Ru2FeBi (Fm-3m) by SevenNet-l3i5 (machine-learned potential) => aggregate compressional wave velocity VP 3.681 km s⁻¹, polycrystalline transverse sound velocity 0.609 km s⁻¹, Debye temperature from elastic constants 82.26 K
cubic perovskite strontium stannate by CHGNet 0.3.0 (machine-learned potential) => aggregate compressional wave velocity VP 6.425 km s⁻¹, polycrystalline transverse sound velocity 3.370 km s⁻¹, Debye temperature from elastic constants 466.4 K
purple gold (AuAl2) by CHGNet 0.3.0 (machine-learned potential) => aggregate compressional wave velocity VP 3.860 km s⁻¹, polycrystalline transverse sound velocity 0.801 km s⁻¹, Debye temperature from elastic constants 103.0 K [experiment: Debye temperature = 297 K (CaF2 type, calorimetric, from 1.4-4.2 K heat capacity, low-temperature calorimetry)]
CdS (F-43m), on the lattice of CdSe by PET-OMat-S (machine-learned potential) => aggregate compressional wave velocity VP 3.486 km s⁻¹, polycrystalline transverse sound velocity 2.062 km s⁻¹, Debye temperature from elastic constants 219.2 K [experiment: unstrained CdS (P63mc): longitudinal speed of sound = 4.5 km/s (single crystal, 300 K, piezoelectrically active mode); unstrained CdS (hexagonal, class 6mm, P63mc): transverse speed of sound = 1800 m/s, or 1.8 km/s (piezoelectrically stiffened shear mode v4D); unstrained CdS (wurtzite, P63mc): Debye temperature = 219.32 K (from elastic constants)]
rock-salt SnS (Fm-3m), on the lattice of SnSe by vdW-DF-cx => aggregate compressional wave velocity VP 3.909 km s⁻¹, polycrystalline transverse sound velocity 2.365 km s⁻¹, Debye temperature from elastic constants 257.9 K [experiment: unstrained SnS (Pnma): longitudinal speed of sound = 3715 m/s (ultrasonic pulse echo), transverse speed of sound = 1701 m/s, or 1.701 km/s (ultrasonic pulse echo); unstrained SnS (phase not stated): Debye temperature = 270 K (80 K)]
wurtzite SiGe (P63mc) by DFT (r2SCAN) => aggregate compressional wave velocity VP 6.606 km s⁻¹, polycrystalline transverse sound velocity 4.023 km s⁻¹, Debye temperature from elastic constants 476.6 K
Ga4SbAs3 (P-43m), on the lattice of In4SbAs3 by MACE-MPA-0 (machine-learned potential) => aggregate compressional wave velocity VP 3.558 km s⁻¹, polycrystalline transverse sound velocity 2.428 km s⁻¹, Debye temperature from elastic constants 249.8 K
lutetium hafnate pyrochlore by SevenNet-0 (machine-learned potential) => aggregate compressional wave velocity VP 5.620 km s⁻¹, polycrystalline transverse sound velocity 3.120 km s⁻¹, Debye temperature from elastic constants 442.9 K
rock-salt zinc sulfide by PET-OMAD-S (machine-learned potential) => aggregate compressional wave velocity VP 5.469 km s⁻¹, polycrystalline transverse sound velocity 3.091 km s⁻¹, Debye temperature from elastic constants 408.0 K [experiment: ZnS (F-43m): transverse speed of sound = 2.776 km/s (295 K, Voigt-Reuss-Hill average of measured elastic constants); ZnS (phase not stated): Debye temperature = 336 K; ZnS (β, F-43m): longitudinal speed of sound = 5.51 km/s]
titanium arsenide (F-43m) by DFT (r2SCAN) => aggregate compressional wave velocity VP 4.554 km s⁻¹, polycrystalline transverse sound velocity 1.269 km s⁻¹, Debye temperature from elastic constants 150.2 K
Ga2H2Pb (P-3m1) by DFT (PBEsol) => aggregate compressional wave velocity VP 3.358 km s⁻¹, polycrystalline transverse sound velocity 1.811 km s⁻¹, Debye temperature from elastic constants 244.0 K
inverse Heusler CoMn2Si by PET-OMat-S (machine-learned potential) => aggregate compressional wave velocity VP 7.051 km s⁻¹, polycrystalline transverse sound velocity 3.960 km s⁻¹, Debye temperature from elastic constants 587.3 K
AuCu3-type Sn3Th by DFT (PBEsol) => aggregate compressional wave velocity VP 3.641 km s⁻¹, polycrystalline transverse sound velocity 1.933 km s⁻¹, Debye temperature from elastic constants 217.6 K
B2 RuAl (Pm-3m), on the lattice of RuGa by PET-MAD-S 1.6 (machine-learned potential) => aggregate compressional wave velocity VP 6.367 km s⁻¹, polycrystalline transverse sound velocity 3.574 km s⁻¹, Debye temperature from elastic constants 497.6 K
CoPtNi6 (Fm-3m) by EAM (force field) => aggregate compressional wave velocity VP 5.150 km s⁻¹, polycrystalline transverse sound velocity 2.595 km s⁻¹, Debye temperature from elastic constants 388.0 K
rock-salt CdTe (Fm-3m), on the lattice of HgTe by PET-OMAD-S (machine-learned potential) => aggregate compressional wave velocity VP 3.184 km s⁻¹, polycrystalline transverse sound velocity 1.661 km s⁻¹, Debye temperature from elastic constants 184.4 K [experiment: unstrained CdTe (zincblende, F-43m): longitudinal speed of sound = 3.4 km/s (300 K), transverse speed of sound = 1.7 km/s (300 K), Debye temperature = 160 K (calorimetric, low-temperature limit)]
B1 lead telluride by PET-OMAD-S (machine-learned potential) => aggregate compressional wave velocity VP 2.816 km s⁻¹, polycrystalline transverse sound velocity 1.543 km s⁻¹, Debye temperature from elastic constants 159.1 K [experiment: longitudinal speed of sound = 2900 m/s, or 2.9 km/s (NaCl type), transverse speed of sound = 1559 m/s, Debye temperature = 130 K (calorimetric)]
AlBLa3 (Pm-3m) by PET-OMat-S (machine-learned potential) => aggregate compressional wave velocity VP 3.616 km s⁻¹, polycrystalline transverse sound velocity 1.793 km s⁻¹, Debye temperature from elastic constants 193.8 K
FePdV6 (Pm-3) by SevenNet-l3i5 (machine-learned potential) => aggregate compressional wave velocity VP 6.048 km s⁻¹, polycrystalline transverse sound velocity 2.748 km s⁻¹, Debye temperature from elastic constants 389.8 K
C15 LaPt2 by PET-MAD-S 1.6 (machine-learned potential) => aggregate compressional wave velocity VP 3.514 km s⁻¹, polycrystalline transverse sound velocity 1.639 km s⁻¹, Debye temperature from elastic constants 202.3 K [experiment: Debye temperature = 236 K]
NSc3Y (Pm-3m) by MACE-MPA-0 (machine-learned potential) => aggregate compressional wave velocity VP 5.298 km s⁻¹, polycrystalline transverse sound velocity 3.027 km s⁻¹, Debye temperature from elastic constants 370.0 K
MoSTe (F-43m) by CHGNet 0.3.0 (machine-learned potential) => aggregate compressional wave velocity VP 2.041 km s⁻¹, polycrystalline transverse sound velocity 0.712 km s⁻¹, Debye temperature from elastic constants 85.47 K
metacinnabar (mercury sulfide) by DFT-LDA => aggregate compressional wave velocity VP 3.325 km s⁻¹, polycrystalline transverse sound velocity 1.428 km s⁻¹, Debye temperature from elastic constants 164.7 K [experiment: HgS (cinnabar, P3121): longitudinal speed of sound = 2.4 km/s, transverse speed of sound = 1.27 km/s; HgS (phase not stated): Debye temperature = 152 K (calorimetric, extrapolated to 0 K)]
A15 Nb3Al (Pm-3n) by PET-OMAD-S (machine-learned potential) => aggregate compressional wave velocity VP 5.160 km s⁻¹, polycrystalline transverse sound velocity 2.448 km s⁻¹, Debye temperature from elastic constants 318.7 K [experiment: longitudinal speed of sound = 5.76 km/s (polycrystal, 300 K), Debye temperature = 283 K (A15)]